Relaxed structures from a DFT study of interstitial Fe in ZrO2 (Pca21)

They can include metastable forms and reference structures, such as a clean host or a free molecule. Learned potentials proposed many of the starting structures, and made any amorphous part.

A periodic cell (FeO64Zr32, charge +2), relaxed in r2SCAN with forces of up to 0.14 eV/Å left:
97
Lattice="10.5722 0 0 5.2861 -10.1442 0 5.2861 0 -10.1948" pbc="T T T"
Zr 16.314 -8.972 -10.168
Zr 18.69 -6.216 -10.185
Zr 10.74 -3.858 -10.189
Zr 8.106 -1.29 -10.192
Zr 13.459 -1.216 -10.182
Zr 10.733 -8.928 -10.149
Fe 13.841 -8.689 -9.946
O 12.448 -9.906 -9.103
O 20.134 -10.041 -8.854
O 14.91 -9.926 -8.92
O 11.996 -5.224 -8.896
O 17.305 -5.197 -8.9
O 9.369 -4.854 -8.902
O 14.656 -4.882 -8.908
O 12.21 -0.136 -8.877
O 13.898 -7.319 -8.508
O 6.097 -2.738 -8.487
O 16.681 -7.89 -8.386
O 8.683 -7.275 -8.415
O 11.318 -2.842 -8.395
O 8.678 -2.165 -8.386
O 13.962 -2.243 -8.355
O 11.28 -7.908 -8.295
Zr 15.728 -6.252 -7.67
Zr 18.424 -8.916 -7.566
Zr 10.402 -6.24 -7.628
Zr 7.797 -3.866 -7.643
Zr 13.043 -3.883 -7.61
Zr 10.464 -1.182 -7.624
Zr 5.086 -1.29 -7.513
Zr 13.066 -8.844 -7.408
O 6.491 -5.272 -6.366
O 14.447 -4.899 -6.363
O 6.476 -0.147 -6.422
O 9.112 -10 -6.29
O 14.421 -10.004 -6.339
O 11.786 -5.263 -6.342
O 9.122 -4.884 -6.345
O 11.773 -0.169 -6.346
O 15.03 -7.356 -5.979
O 7.149 -2.85 -5.88
O 9.834 -2.226 -5.855
O 7.179 -7.94 -5.802
O 9.802 -7.298 -5.839
O 12.479 -2.885 -5.821
O 4.525 -2.236 -5.775
O 12.424 -7.917 -5.686
Zr 10.674 -8.968 -5.055
Zr 15.993 -8.956 -5.105
Zr 8.084 -6.255 -5.079
Zr 13.38 -6.218 -5.066
Zr 5.451 -3.93 -5.077
Zr 10.709 -3.892 -5.083
Zr 8.083 -1.214 -5.093
Zr 13.327 -1.216 -5.043
O 9.327 -9.973 -3.762
O 14.632 -9.962 -3.81
O 11.971 -5.29 -3.795
O 6.707 -5.243 -3.809
O 9.354 -4.909 -3.804
O 14.63 -4.891 -3.811
O 6.692 -0.2 -3.85
O 11.964 -0.19 -3.818
O 5.992 -7.932 -3.309
O 8.652 -7.279 -3.276
O 13.959 -7.273 -3.306
O 6.006 -2.863 -3.285
O 11.289 -2.873 -3.297
O 8.646 -2.2 -3.305
O 11.262 -7.997 -3.213
O 3.349 -2.198 -3.237
Zr 7.727 -8.973 -2.601
Zr 13.086 -8.98 -2.588
Zr 7.777 -3.866 -2.552
Zr 13.036 -3.904 -2.559
Zr 5.127 -6.256 -2.527
Zr 10.412 -6.285 -2.547
Zr 5.141 -1.2 -2.549
Zr 10.42 -1.173 -2.539
O 6.503 -5.212 -1.27
O 3.86 -4.866 -1.265
O 9.179 -4.889 -1.283
O 1.185 -0.161 -1.265
O 6.573 -0.236 -1.28
O 9.066 -9.913 -1.2
O 14.445 -9.934 -1.235
O 11.775 -5.293 -1.247
O 12.597 -7.9 -0.799
O 7.207 -7.834 -0.803
O 1.927 -2.906 -0.774
O 9.877 -2.217 -0.765
O 4.624 -7.224 -0.711
O 7.254 -2.891 -0.714
O 4.598 -2.168 -0.736
O 9.784 -7.388 -0.62
Zr 8.063 -6.088 -0.02
Zr 10.753 -3.889 -0.014

A periodic cell (FeO64Zr32, charge +2, atomic moments summing to 1.9 μB), relaxed in r2SCAN with forces of up to 0.19 eV/Å left:
97
Lattice="10.5722 0 0 5.2861 -10.1442 0 5.2861 0 -10.1948" pbc="T T T"
Zr 10.69 -8.941 -10.172
Zr 16.283 -8.93 -10.184
Zr 8.074 -1.276 -10.168
Fe 13.806 -8.665 -9.959
O 19.98 -9.967 -8.887
O 14.729 -9.933 -8.914
O 12.012 -5.221 -8.92
O 17.307 -5.238 -8.924
O 9.379 -4.867 -8.922
O 14.65 -4.896 -8.926
O 12.092 -0.16 -8.898
O 6.784 -0.149 -8.895
O 13.867 -7.378 -8.55
O 16.637 -7.927 -8.375
O 8.664 -7.26 -8.402
O 6.046 -2.852 -8.406
O 11.312 -2.846 -8.391
O 8.673 -2.193 -8.384
O 13.961 -2.206 -8.374
O 11.27 -7.957 -8.343
Zr 15.731 -6.253 -7.672
Zr 18.403 -8.942 -7.599
Zr 10.418 -6.257 -7.646
Zr 7.792 -3.891 -7.645
Zr 13.06 -3.861 -7.628
Zr 5.138 -1.203 -7.631
Zr 10.446 -1.185 -7.628
Zr 12.998 -8.973 -7.474
O 6.498 -5.278 -6.394
O 11.798 -5.259 -6.37
O 9.148 -4.895 -6.371
O 14.449 -4.903 -6.393
O 11.787 -0.179 -6.364
O 9.145 -9.973 -6.322
O 14.423 -9.999 -6.342
O 6.478 -0.185 -6.33
O 15.086 -7.319 -5.953
O 7.211 -7.955 -5.799
O 12.457 -7.934 -5.763
O 9.841 -7.282 -5.842
O 7.22 -2.893 -5.834
O 12.509 -2.888 -5.823
O 4.573 -2.211 -5.835
O 9.868 -2.211 -5.845
Zr 16.005 -8.959 -5.123
Zr 8.099 -6.254 -5.1
Zr 13.386 -6.234 -5.103
Zr 5.449 -3.899 -5.125
Zr 10.727 -3.896 -5.099
Zr 8.094 -1.217 -5.075
Zr 13.381 -1.209 -5.088
Zr 10.699 -8.956 -5.048
O 9.346 -9.963 -3.757
O 14.657 -9.956 -3.812
O 11.994 -5.272 -3.825
O 6.707 -5.245 -3.837
O 9.356 -4.893 -3.827
O 14.64 -4.879 -3.841
O 6.719 -0.188 -3.816
O 11.99 -0.196 -3.835
O 6.007 -7.935 -3.312
O 8.665 -7.265 -3.289
O 13.965 -7.263 -3.32
O 6.01 -2.853 -3.306
O 11.295 -2.875 -3.287
O 3.37 -2.189 -3.264
O 8.664 -2.179 -3.274
O 11.292 -7.964 -3.241
Zr 7.734 -8.955 -2.647
Zr 13.097 -8.968 -2.589
Zr 10.43 -6.262 -2.551
Zr 5.135 -6.241 -2.567
Zr 7.775 -3.863 -2.597
Zr 13.052 -3.897 -2.583
Zr 5.156 -1.205 -2.55
Zr 10.439 -1.172 -2.536
O 14.44 -9.94 -1.254
O 11.813 -5.261 -1.275
O 6.523 -5.209 -1.296
O 3.89 -4.85 -1.285
O 9.198 -4.803 -1.307
O 6.548 -0.202 -1.278
O 1.213 -0.122 -1.263
O 9.066 -9.842 -1.169
O 12.588 -7.907 -0.78
O 7.218 -7.824 -0.787
O 1.938 -2.889 -0.766
O 4.621 -7.23 -0.741
O 9.858 -7.244 -0.686
O 7.24 -2.878 -0.74
O 9.907 -2.164 -0.711
O 4.591 -2.141 -0.729
Zr 8.095 -6.025 -0.062
Zr 13.418 -6.207 -0.008
Zr 10.766 -3.878 -0.013
Zr 5.457 -3.848 -0.008
Zr 8.135 -1.203 0

A periodic cell (FeO64Zr32, charge +2, atomic moments summing to 3.9 μB), relaxed in r2SCAN with forces of up to 0.26 eV/Å left:
97
Lattice="10.5722 0 0 5.2861 -10.1442 0 5.2861 0 -10.1948" pbc="T T T"
Zr 10.675 -8.949 -10.177
Zr 18.691 -6.211 -10.193
Zr 8.088 -1.26 -10.182
Fe 13.783 -8.589 -9.982
O 19.966 -9.972 -8.894
O 14.715 -9.931 -8.921
O 11.987 -5.216 -8.903
O 17.287 -5.241 -8.915
O 9.358 -4.87 -8.915
O 14.632 -4.871 -8.924
O 12.076 -0.173 -8.918
O 6.788 -0.122 -8.908
O 16.622 -7.941 -8.394
O 8.647 -7.261 -8.389
O 13.864 -7.303 -8.424
O 6.032 -2.853 -8.403
O 11.292 -2.853 -8.376
O 8.651 -2.192 -8.382
O 13.944 -2.197 -8.356
O 11.254 -7.948 -8.339
Zr 15.703 -6.27 -7.675
Zr 18.381 -8.945 -7.606
Zr 10.398 -6.252 -7.637
Zr 7.773 -3.894 -7.641
Zr 13.046 -3.858 -7.616
Zr 5.133 -1.201 -7.634
Zr 10.419 -1.191 -7.631
Zr 12.972 -8.941 -7.447
O 6.486 -5.281 -6.38
O 11.785 -5.266 -6.358
O 9.132 -4.895 -6.361
O 14.438 -4.895 -6.382
O 11.776 -0.186 -6.377
O 9.136 -9.975 -6.341
O 14.403 -9.998 -6.349
O 6.461 -0.181 -6.332
O 15.09 -7.311 -5.914
O 7.206 -7.966 -5.802
O 9.832 -7.277 -5.826
O 7.203 -2.894 -5.829
O 12.493 -2.897 -5.81
O 4.563 -2.211 -5.835
O 9.852 -2.212 -5.833
O 12.447 -7.942 -5.726
Zr 15.996 -8.966 -5.128
Zr 8.078 -6.259 -5.094
Zr 13.382 -6.226 -5.095
Zr 5.438 -3.905 -5.113
Zr 10.712 -3.903 -5.091
Zr 8.08 -1.221 -5.077
Zr 13.37 -1.212 -5.104
Zr 10.678 -8.958 -5.047
O 9.316 -9.972 -3.8
O 14.641 -9.965 -3.821
O 6.697 -5.257 -3.824
O 11.974 -5.29 -3.811
O 9.341 -4.904 -3.818
O 14.631 -4.891 -3.829
O 6.697 -0.193 -3.821
O 11.969 -0.217 -3.842
O 5.993 -7.952 -3.319
O 8.652 -7.276 -3.27
O 13.95 -7.268 -3.305
O 6 -2.867 -3.287
O 11.277 -2.894 -3.269
O 3.357 -2.2 -3.272
O 8.65 -2.183 -3.265
O 11.268 -7.989 -3.207
Zr 7.725 -8.982 -2.66
Zr 13.099 -8.98 -2.601
Zr 5.126 -6.259 -2.552
Zr 7.756 -3.869 -2.584
Zr 13.046 -3.905 -2.576
Zr 5.123 -1.192 -2.557
Zr 10.414 -6.269 -2.545
Zr 10.43 -1.181 -2.542
O 14.454 -9.943 -1.262
O 11.798 -5.283 -1.262
O 6.506 -5.215 -1.282
O 3.874 -4.859 -1.277
O 9.189 -4.827 -1.3
O 6.59 -0.247 -1.294
O 1.232 -0.137 -1.266
O 9.139 -9.899 -1.249
O 12.581 -7.931 -0.774
O 7.153 -7.826 -0.81
O 1.943 -2.899 -0.753
O 4.59 -7.235 -0.727
O 7.252 -2.912 -0.706
O 9.908 -2.171 -0.711
O 4.597 -2.149 -0.723
O 9.829 -7.277 -0.614
Zr 11.034 -8.992 -0.024
Zr 8.069 -6 -0.031
Zr 5.438 -3.851 0.001
Zr 10.765 -3.885 -0.009
Zr 8.146 -1.224 -0.004

A periodic cell (FeO64Zr32, charge +4, atomic moments summing to 1.9 μB), relaxed in r2SCAN with forces of up to 0.42 eV/Å left:
97
Lattice="10.5722 0 0 5.2861 -10.1442 0 5.2861 0 -10.1948" pbc="T T T"
Zr 16.46 -8.936 -10.157
Zr 18.708 -6.183 -10.19
Zr 8.054 -1.377 -10.15
Zr 13.473 -1.236 -10.172
Zr 10.706 -8.921 -10.118
Fe 13.858 -8.722 -9.966
O 12.572 -9.793 -9.137
O 14.985 -9.903 -8.993
O 11.998 -5.212 -8.902
O 17.313 -5.166 -8.898
O 14.655 -4.951 -8.913
O 9.373 -4.841 -8.9
O 12.291 -0.086 -8.865
O 20.208 -10.086 -8.834
O 13.882 -7.451 -8.66
O 6.161 -2.648 -8.576
O 8.706 -7.303 -8.472
O 16.719 -7.852 -8.397
O 11.341 -2.814 -8.428
O 14.004 -2.298 -8.381
O 8.696 -2.159 -8.383
O 11.303 -7.898 -8.258
Zr 15.754 -6.242 -7.66
Zr 10.38 -6.249 -7.629
Zr 7.802 -3.862 -7.638
Zr 13.03 -3.885 -7.602
Zr 10.469 -1.186 -7.627
Zr 18.453 -8.884 -7.505
Zr 5.09 -1.325 -7.475
Zr 13.055 -8.745 -7.232
O 14.395 -10.049 -6.368
O 6.472 -5.273 -6.371
O 14.448 -4.922 -6.365
O 6.464 -0.104 -6.444
O 9.08 -10.038 -6.254
O 11.765 -5.277 -6.344
O 9.097 -4.906 -6.343
O 11.741 -0.161 -6.344
O 14.825 -7.475 -6.16
O 9.7 -7.368 -5.9
O 7.082 -2.827 -5.931
O 9.802 -2.256 -5.892
O 17.641 -7.901 -5.814
O 12.447 -2.894 -5.843
O 4.482 -2.26 -5.759
O 12.324 -7.888 -5.591
Zr 15.943 -8.975 -5.124
Zr 8.062 -6.258 -5.068
Zr 5.425 -3.936 -5.077
Zr 10.678 -3.897 -5.084
Zr 8.059 -1.237 -5.106
Zr 10.607 -8.988 -5.023
Zr 13.351 -6.186 -5.049
Zr 13.289 -1.248 -5.025
O 6.655 -0.225 -3.863
O 14.598 -9.971 -3.827
O 11.937 -5.301 -3.792
O 6.679 -5.242 -3.815
O 9.332 -4.927 -3.809
O 14.595 -4.891 -3.819
O 11.913 -0.19 -3.833
O 9.283 -9.986 -3.709
O 13.97 -7.289 -3.353
O 5.974 -7.928 -3.32
O 8.636 -7.298 -3.285
O 5.995 -2.874 -3.292
O 11.284 -2.863 -3.324
O 8.637 -2.217 -3.342
O 11.226 -8.025 -3.178
O 3.339 -2.204 -3.229
Zr 7.671 -8.981 -2.648
Zr 13.076 -8.996 -2.618
Zr 10.41 -6.297 -2.555
Zr 7.772 -3.866 -2.57
Zr 13.013 -3.909 -2.575
Zr 5.104 -6.251 -2.538
Zr 5.143 -1.229 -2.548
Zr 10.396 -1.171 -2.536
O 6.509 -5.225 -1.28
O 9.183 -4.886 -1.294
O 3.867 -4.85 -1.275
O 6.556 -0.23 -1.278
O 14.416 -9.939 -1.231
O 11.763 -5.303 -1.245
O 1.145 -0.148 -1.249
O 8.979 -9.854 -1.142
O 7.266 -7.861 -0.753
O 12.643 -7.865 -0.843
O 12.471 -2.928 -0.809
O 9.856 -2.239 -0.796
O 4.661 -7.212 -0.718
O 7.228 -2.885 -0.741
O 4.551 -2.138 -0.724
O 9.795 -7.42 -0.607
Zr 8.042 -6.011 -0.048
Zr 10.746 -3.888 -0.016
Zr 5.452 -3.843 -0.006

A periodic cell (FeO64Zr32, charge +4, atomic moments summing to 3.8 μB), relaxed in r2SCAN with forces of up to 0.48 eV/Å left:
97
Lattice="10.5722 0 0 5.2861 -10.1442 0 5.2861 0 -10.1948" pbc="T T T"
Zr 18.723 -6.166 -10.184
Zr 13.44 -1.237 -10.179
Zr 10.667 -8.939 -10.113
Zr 8.004 -1.401 -10.13
Fe 13.789 -8.765 -9.93
O 12.379 -9.958 -9.03
O 14.881 -9.815 -8.956
O 12.01 -5.204 -8.911
O 17.315 -5.165 -8.905
O 14.661 -4.933 -8.912
O 9.377 -4.836 -8.901
O 12.184 -0.105 -8.885
O 20.087 -10.031 -8.824
O 13.863 -7.428 -8.644
O 6.167 -2.651 -8.581
O 8.692 -7.287 -8.452
O 16.71 -7.858 -8.414
O 11.342 -2.815 -8.425
O 13.999 -2.272 -8.391
O 8.7 -2.15 -8.37
O 11.289 -7.904 -8.267
Zr 15.752 -6.248 -7.662
Zr 10.387 -6.249 -7.627
Zr 7.801 -3.866 -7.63
Zr 13.044 -3.876 -7.605
Zr 10.468 -1.194 -7.624
Zr 18.43 -8.907 -7.537
Zr 5.107 -1.274 -7.525
Zr 13.023 -8.788 -7.243
O 14.393 -10.052 -6.362
O 6.473 -5.271 -6.38
O 11.775 -5.274 -6.351
O 14.448 -4.925 -6.373
O 11.747 -0.164 -6.352
O 6.45 -0.117 -6.387
O 9.085 -10.015 -6.256
O 9.104 -4.905 -6.345
O 14.866 -7.463 -6.136
O 9.735 -7.346 -5.872
O 7.117 -2.846 -5.911
O 9.826 -2.251 -5.886
O 17.663 -7.91 -5.82
O 12.46 -2.895 -5.842
O 4.507 -2.253 -5.822
O 12.342 -7.901 -5.601
Zr 15.956 -8.971 -5.126
Zr 8.07 -6.266 -5.071
Zr 13.364 -6.196 -5.061
Zr 5.424 -3.925 -5.093
Zr 10.687 -3.908 -5.085
Zr 8.063 -1.24 -5.095
Zr 10.613 -8.983 -5.005
Zr 13.316 -1.248 -5.041
O 14.617 -9.979 -3.824
O 11.951 -5.305 -3.803
O 6.68 -5.25 -3.825
O 9.334 -4.93 -3.81
O 14.607 -4.898 -3.829
O 6.673 -0.228 -3.842
O 11.932 -0.204 -3.841
O 9.296 -9.995 -3.701
O 13.981 -7.294 -3.354
O 5.986 -7.938 -3.316
O 8.636 -7.303 -3.271
O 5.997 -2.878 -3.3
O 11.289 -2.875 -3.32
O 3.359 -2.221 -3.258
O 8.65 -2.22 -3.332
O 11.244 -8.026 -3.169
Zr 7.68 -8.998 -2.654
Zr 13.094 -9 -2.631
Zr 7.772 -3.877 -2.588
Zr 13.023 -3.922 -2.592
Zr 5.114 -6.254 -2.546
Zr 10.416 -6.298 -2.541
Zr 5.144 -1.242 -2.534
Zr 10.408 -1.186 -2.536
O 11.792 -5.296 -1.254
O 6.53 -5.239 -1.286
O 3.887 -4.842 -1.278
O 9.193 -4.846 -1.295
O 6.553 -0.213 -1.281
O 1.149 -0.133 -1.259
O 14.411 -9.945 -1.23
O 8.997 -9.854 -1.134
O 12.665 -7.868 -0.835
O 7.213 -2.876 -0.764
O 12.462 -2.925 -0.834
O 9.859 -2.215 -0.77
O 7.259 -7.888 -0.713
O 4.669 -7.213 -0.717
O 4.542 -2.131 -0.705
O 9.851 -7.328 -0.64
Zr 11.178 -8.882 -0.011
Zr 8.075 -6.002 -0.046
Zr 10.75 -3.891 -0.025
Zr 5.46 -3.846 -0.011

A periodic cell (FeO64Zr32), relaxed in r2SCAN with forces of up to 0.19 eV/Å left:
97
Lattice="10.5722 0 0 5.2861 -10.1442 0 5.2861 0 -10.1948" pbc="T T T"
Zr 10.824 -8.962 -10.151
Zr 16.221 -8.953 -10.171
Zr 16.048 -3.871 -10.192
Zr 10.714 -3.837 -10.193
Zr 8.057 -1.132 -10.153
Fe 13.845 -8.6 -10.016
O 14.676 -9.946 -8.919
O 19.918 -9.942 -8.905
O 17.284 -5.276 -8.919
O 11.977 -5.239 -8.906
O 9.355 -4.868 -8.912
O 14.625 -4.878 -8.916
O 12.044 -0.201 -8.892
O 6.582 -0.382 -8.82
O 13.898 -7.331 -8.504
O 16.615 -7.948 -8.355
O 8.638 -7.246 -8.363
O 11.278 -2.875 -8.357
O 8.64 -2.195 -8.351
O 13.918 -2.203 -8.369
O 11.249 -7.972 -8.341
O 5.965 -2.956 -8.317
Zr 15.697 -6.256 -7.67
Zr 12.974 -9.039 -7.645
Zr 18.385 -8.962 -7.623
Zr 10.4 -6.252 -7.642
Zr 7.76 -3.891 -7.644
Zr 13.043 -3.881 -7.629
Zr 5.084 -1.221 -7.625
Zr 10.413 -1.189 -7.633
O 14.422 -9.984 -6.37
O 6.494 -5.29 -6.371
O 11.781 -5.261 -6.36
O 9.143 -4.893 -6.365
O 14.427 -4.907 -6.376
O 11.788 -0.194 -6.37
O 9.143 -9.982 -6.341
O 6.478 -0.207 -6.322
O 15.123 -7.286 -5.897
O 7.228 -7.974 -5.797
O 12.486 -7.943 -5.82
O 9.849 -7.275 -5.833
O 7.226 -2.909 -5.798
O 12.505 -2.892 -5.814
O 4.56 -2.224 -5.788
O 9.868 -2.198 -5.817
Zr 10.738 -8.954 -5.078
Zr 16.002 -8.963 -5.139
Zr 8.092 -6.261 -5.1
Zr 13.373 -6.265 -5.096
Zr 5.446 -3.912 -5.1
Zr 10.728 -3.896 -5.091
Zr 8.082 -1.195 -5.094
Zr 13.377 -1.207 -5.085
O 9.355 -9.964 -3.802
O 14.648 -9.958 -3.83
O 6.719 -5.252 -3.812
O 12.003 -5.258 -3.813
O 9.354 -4.887 -3.82
O 14.652 -4.891 -3.813
O 6.719 -0.183 -3.81
O 11.981 -0.198 -3.84
O 11.304 -7.953 -3.267
O 5.991 -7.94 -3.337
O 8.669 -7.268 -3.299
O 13.953 -7.266 -3.296
O 5.992 -2.856 -3.275
O 11.279 -2.879 -3.275
O 3.348 -2.182 -3.252
O 8.642 -2.173 -3.262
Zr 7.739 -8.954 -2.639
Zr 13.097 -8.972 -2.571
Zr 7.764 -3.859 -2.562
Zr 5.138 -6.263 -2.532
Zr 10.423 -6.26 -2.549
Zr 13.045 -3.881 -2.54
Zr 5.129 -1.186 -2.539
Zr 10.422 -1.171 -2.545
O 14.468 -9.945 -1.274
O 11.804 -5.256 -1.266
O 6.489 -5.183 -1.278
O 3.868 -4.861 -1.267
O 9.176 -4.823 -1.292
O 1.232 -0.157 -1.292
O 6.563 -0.213 -1.281
O 9.115 -9.856 -1.243
O 7.175 -7.784 -0.898
O 12.571 -7.921 -0.772
O 4.606 -7.249 -0.71
O 9.875 -7.239 -0.713
O 1.918 -2.862 -0.729
O 7.227 -2.872 -0.709
O 9.884 -2.171 -0.708
O 4.57 -2.137 -0.719
Zr 13.413 -6.235 -0.002
Zr 8.074 -6.092 -0.03
Zr 8.13 -1.173 -0.012

A periodic cell (FeO64Zr32, atomic moments summing to 2.1 μB), relaxed in r2SCAN with forces of up to 0.14 eV/Å left:
97
Lattice="10.5722 0 0 5.2861 -10.1442 0 5.2861 0 -10.1948" pbc="T T T"
Zr 16.195 -8.971 -10.191
Zr 10.713 -3.839 -10.191
Zr 8.078 -1.153 -10.163
Zr 10.815 -8.961 -10.146
Fe 13.73 -8.574 -10.022
O 14.647 -9.972 -8.913
O 19.909 -9.942 -8.908
O 17.278 -5.277 -8.92
O 11.978 -5.238 -8.906
O 9.353 -4.876 -8.914
O 14.623 -4.853 -8.923
O 12.022 -0.203 -8.906
O 6.597 -0.38 -8.824
O 16.596 -7.961 -8.366
O 13.902 -7.271 -8.428
O 8.63 -7.247 -8.358
O 11.276 -2.881 -8.353
O 8.642 -2.212 -8.357
O 13.912 -2.194 -8.36
O 11.248 -7.977 -8.329
O 5.967 -2.954 -8.316
Zr 15.684 -6.265 -7.672
Zr 12.982 -9.027 -7.61
Zr 18.372 -8.967 -7.635
Zr 10.4 -6.254 -7.641
Zr 7.758 -3.901 -7.644
Zr 13.042 -3.878 -7.625
Zr 5.088 -1.215 -7.631
Zr 10.408 -1.198 -7.632
O 9.145 -9.979 -6.352
O 14.426 -9.987 -6.363
O 6.494 -5.291 -6.368
O 11.785 -5.264 -6.359
O 9.144 -4.894 -6.366
O 14.431 -4.898 -6.372
O 11.79 -0.199 -6.377
O 6.481 -0.206 -6.321
O 15.134 -7.282 -5.876
O 7.232 -7.977 -5.806
O 12.489 -7.945 -5.798
O 9.854 -7.271 -5.829
O 7.228 -2.909 -5.796
O 12.506 -2.895 -5.809
O 4.566 -2.22 -5.79
O 9.867 -2.202 -5.813
Zr 16.007 -8.967 -5.141
Zr 10.737 -8.95 -5.081
Zr 8.089 -6.261 -5.106
Zr 13.383 -6.262 -5.096
Zr 5.448 -3.915 -5.099
Zr 10.729 -3.899 -5.089
Zr 8.085 -1.198 -5.089
Zr 13.381 -1.205 -5.095
O 9.35 -9.962 -3.82
O 14.652 -9.958 -3.826
O 6.722 -5.259 -3.811
O 12.007 -5.26 -3.814
O 9.354 -4.889 -3.823
O 14.657 -4.896 -3.809
O 6.718 -0.183 -3.808
O 11.985 -0.2 -3.843
O 11.298 -7.956 -3.258
O 5.998 -7.945 -3.346
O 8.671 -7.268 -3.302
O 13.953 -7.266 -3.286
O 5.999 -2.864 -3.276
O 11.281 -2.883 -3.268
O 3.353 -2.183 -3.257
O 8.649 -2.169 -3.258
Zr 7.75 -8.956 -2.659
Zr 13.098 -8.972 -2.568
Zr 10.425 -6.257 -2.551
Zr 7.76 -3.855 -2.572
Zr 5.144 -6.274 -2.525
Zr 13.055 -3.884 -2.544
Zr 5.133 -1.175 -2.549
Zr 10.431 -1.169 -2.543
O 9.185 -9.888 -1.281
O 14.476 -9.945 -1.277
O 11.807 -5.261 -1.267
O 6.497 -5.179 -1.278
O 3.871 -4.865 -1.266
O 9.188 -4.802 -1.3
O 1.261 -0.158 -1.29
O 6.573 -0.22 -1.285
O 7.124 -7.761 -0.919
O 12.548 -7.93 -0.764
O 4.584 -7.251 -0.707
O 9.85 -7.226 -0.714
O 1.93 -2.872 -0.727
O 7.236 -2.878 -0.703
O 9.896 -2.159 -0.699
O 4.58 -2.147 -0.723
Zr 13.406 -6.241 -0.002
Zr 8.091 -6.035 -0.031
Zr 10.773 -3.864 0.001
Zr 8.131 -1.173 -0.011

A periodic cell (FeO64Zr32, charge -2), relaxed in r2SCAN with forces of up to 0.33 eV/Å left:
97
Lattice="10.5722 0 0 5.2861 -10.1442 0 5.2861 0 -10.1948" pbc="T T T"
Zr 13.346 -6.105 -10.164
Zr 10.703 -3.842 -10.184
Zr 10.923 -8.949 -10.101
Fe 13.606 -8.451 -10.005
O 14.587 -9.892 -8.98
O 19.89 -9.935 -8.934
O 11.941 -5.251 -8.865
O 17.27 -5.275 -8.916
O 9.325 -4.857 -8.907
O 14.618 -4.832 -8.906
O 11.978 -0.216 -8.932
O 6.579 -0.403 -8.829
O 16.573 -7.969 -8.389
O 8.642 -2.178 -8.368
O 13.9 -2.18 -8.352
O 8.604 -7.226 -8.339
O 13.945 -7.227 -8.328
O 5.957 -2.956 -8.314
O 11.269 -2.875 -8.332
O 11.176 -7.981 -8.225
Zr 12.962 -8.986 -7.653
Zr 18.348 -8.97 -7.679
Zr 15.695 -6.259 -7.66
Zr 7.75 -3.877 -7.655
Zr 10.386 -1.165 -7.668
Zr 10.373 -6.225 -7.618
Zr 13.04 -3.874 -7.62
Zr 5.081 -1.202 -7.641
O 9.143 -9.96 -6.384
O 14.44 -9.973 -6.404
O 6.505 -5.271 -6.352
O 9.134 -4.878 -6.356
O 14.434 -4.883 -6.354
O 11.801 -0.201 -6.39
O 11.784 -5.256 -6.337
O 6.483 -0.198 -6.33
O 7.238 -7.963 -5.857
O 12.51 -7.945 -5.759
O 15.16 -7.266 -5.834
O 9.866 -7.241 -5.793
O 7.234 -2.889 -5.81
O 12.519 -2.891 -5.797
O 4.581 -2.212 -5.79
O 9.882 -2.19 -5.827
Zr 16.044 -8.956 -5.131
Zr 10.739 -8.943 -5.095
Zr 8.087 -6.274 -5.089
Zr 13.401 -6.26 -5.078
Zr 5.458 -3.911 -5.083
Zr 10.739 -3.884 -5.078
Zr 8.103 -1.18 -5.121
Zr 13.388 -1.176 -5.097
O 9.387 -9.994 -3.875
O 14.655 -9.955 -3.857
O 6.752 -5.274 -3.792
O 12.023 -5.259 -3.801
O 9.368 -4.891 -3.821
O 14.687 -4.918 -3.794
O 6.741 -0.19 -3.827
O 12.001 -0.214 -3.825
O 6 -7.941 -3.374
O 8.682 -7.286 -3.307
O 13.95 -7.263 -3.252
O 6.022 -2.914 -3.278
O 11.281 -2.893 -3.26
O 3.371 -2.213 -3.286
O 8.647 -2.182 -3.284
O 11.297 -7.977 -3.244
Zr 13.105 -8.979 -2.564
Zr 10.409 -6.269 -2.551
Zr 5.169 -1.185 -2.597
Zr 10.428 -1.156 -2.565
Zr 7.802 -8.969 -2.506
Zr 5.173 -6.305 -2.496
Zr 7.78 -3.87 -2.544
Zr 13.064 -3.882 -2.524
O 9.32 -10.043 -1.387
O 14.484 -9.96 -1.309
O 11.798 -5.285 -1.259
O 6.471 -5.15 -1.264
O 3.853 -4.886 -1.256
O 9.192 -4.84 -1.294
O 1.241 -0.226 -1.298
O 6.603 -0.238 -1.303
O 7.068 -7.699 -0.993
O 12.536 -7.956 -0.751
O 4.577 -7.254 -0.671
O 9.826 -7.273 -0.738
O 1.922 -2.881 -0.724
O 7.243 -2.877 -0.688
O 4.578 -2.196 -0.739
O 9.877 -2.182 -0.717
Zr 10.82 -8.991 -0.048
Zr 13.393 -6.263 -0.004
Zr 10.762 -3.876 -0.008
Zr 8.139 -1.159 -0.031
Zr 2.798 -1.085 -0.022
